Compound	Symmetry	Case	Method	Remark	Result	measured
monoclinic CuGaSTe	Pm	two-dimensional crystal, N = 2 layers	PBE+D3(BJ)	-	mean distance to the nearest neighbour 2.389 Å; height between the outermost atoms 13.50 Å; mean spacing of the layers 7.559 Å	-
thallium indium disulfide-II(11-20) surface	-	3.8 Å slab	HSE06@PBE	-	ionization energy 6.4 eV	-
orthorhombic Mo3S8Ta	Pmm2	neutral oxygen interstitial defect, 24-atom supercell	LDA	-	density of states within about 0.4 eV of the Fermi level 0.215 states/eV per atom	-
orthorhombic tantala(010) surface	Cmmm	19.5 Å slab	HSE03	-	electron affinity 4.4 eV	Ta2O5 (phase not stated): electron affinity 3.3 eV
Li2HfN2	P-3m1	-	PET-OMat-S (machine-learned potential)	-	volume 10 Å³ per atom	-
trigonal Hf2Se6Zr	P-3m1	substitutional chlorine impurity at the selenium site (site 2 of 3), 1 out of 24	PET-OMat-S (machine-learned potential)	doubtful: it includes the strain energy of another functional's geometry	substitution energy -0.8 eV	-
Mg2Hg2ZnTe5	Cm	(010) surface, 9.0 Å film	WC	-	calculated band gap 1.5 eV	-
rhombohedral CNNbTa	R3m	-	r2SCAN	-	density of states within about 0.2 eV of the Fermi level 0.271 states/eV per atom; mean Fermi velocity 8.104 10⁵ m/s	-
BiSSbTe2	-	two-dimensional crystal	r2SCAN	doubtful	ionization energy 5.0 eV	-
trigonal C3Ta2Zr	P-3m1	-	r2SCAN	-	lattice constant a 3.206 Å; lattice constant c 7.871 Å	-
rhombohedral BiSbSe2Te	R3m	-	PBEsol	-	electron effective mass 0.13 electron masses	-
monoclinic ordered Hf0.5Zr0.5N	C2/m	-	PBE	-	density of states within about 0.2 eV of the Fermi level 0.262 states/eV per atom	-
trigonal S4SeSn3Te	P3m1	-	PBE+D3(BJ)	-	density of states within about 0.4 eV of the Fermi level 0.196 states/eV per atom; energy of mixing from Sn3S4Se2 and Sn3S4Te2 in the P3m1 structure 1.055 meV/atom	-
karrooite (magnesium dititanate)	-	(010)-oriented surface, 9.8 Å slab	PBEsol	doubtful: it includes the strain energy of another functional's geometry	surface energy 1.2 J/m²	-
rhombohedral CdPb3S4(11-20) surface	R-3m	6.2 Å slab	PBE	-	surface energy 0.4 J/m²	-
cubic NiPtSi(110) surface	F-43m	5.9 Å slab	PBE	-	surface energy 1.4 J/m²	-
orthorhombic MoS8Ta2Ti	Pmm2	-	r2SCAN+D3(BJ)	-	lattice constant a 3.272 Å; lattice constant b 12.18 Å; lattice constant c 5.730 Å	-
Pb2SSe	P4/nmm	(100) surface, 4.3 Å film	PBEsol	-	ionization energy 4.8 eV	-
wurtzite boron phosphide(11-20) surface	P63mc	14.4 Å slab	PBEsol	-	electron affinity 4.5 eV	-
manganese aluminum germanide	-	(001)-oriented film, thickness: approx. 12 Å	PBEsol	-	work function 4.6 eV	-
tetragonal chromium niobate(100) surface	I-4m2	7.7 Å slab	AM05	-	magnetic moment 0.5 μB per atom	-
fluorite-type Al2Cu	-	-	SevenNet-l3i5 (machine-learned potential)	-	volume 16 Å³ per atom	Al2Cu (I4/mcm): volume 14.96 Å³/atom (diffraction)
L12 hafnium trialuminide(111) surface	-	21.1 Å slab	PET-OMAD-S (machine-learned potential)	-	surface energy 1.2 J/m²	-
3R-MoS2	R3m	sheet, 2 layers	LDA	doubtful	ionization energy 5.6 eV	MoS2 (2H monolayer, P63/mmc): ionisation energy 6.02 eV (monolayer, UPS)
half-Heusler PdSbSc(110) surface	F-43m	8.9 Å slab	r2SCAN	-	ionization energy 3.9 eV	-
cubic ruthenium	Fm-3m	-	PBEsol	-	density of states within about 0.4 eV of the Fermi level 1.061 states/eV per atom; Drude plasma energy (mean over directions) 10.67 eV; resistivity times mean free path, ρλ (mean over directions) 3.490 10⁻¹⁶ Ω m²	Ru (P63/mmc): product of resistivity and mean free path 5.06 10⁻¹⁶ Ω m² (film, by Fuchs' model, Fuchs-Sondheimer fit of resistivity against thickness)
Mo2RuCo	P4/mmm	neutral Ru-on-Mo antisite, 32-atom cell, from the pure elements	PBEsol	-	formation energy 0.0 eV	-
orthorhombic CuFe2O6Sr3	Pmmm	-	PBEsol	-	density of states within about 0.4 eV of the Fermi level 0.316 states/eV per atom; spin polarisation near the Fermi level -60.12 %; largest spin moment on one atom 2.651 μB	-
monoclinic N2ScY(010) surface	C2/m	6.6 Å slab	PBEsol	-	ionization energy 3.1 eV	-
NiCuSi	F-43m	(110) surface, 5.7 Å film	revPBE	-	density of states within about 0.2 eV of the Fermi level 0.614 states/eV per atom	-
monoclinic ordered BiSbS1.5Te0.25Se1.25	Pm	-	rev-vdW-DF2	-	volume 27 Å³ per atom	-
orthorhombic MnTa(100) surface	Cmmm	9.6 Å slab	PBE	-	work function 3.6 eV	-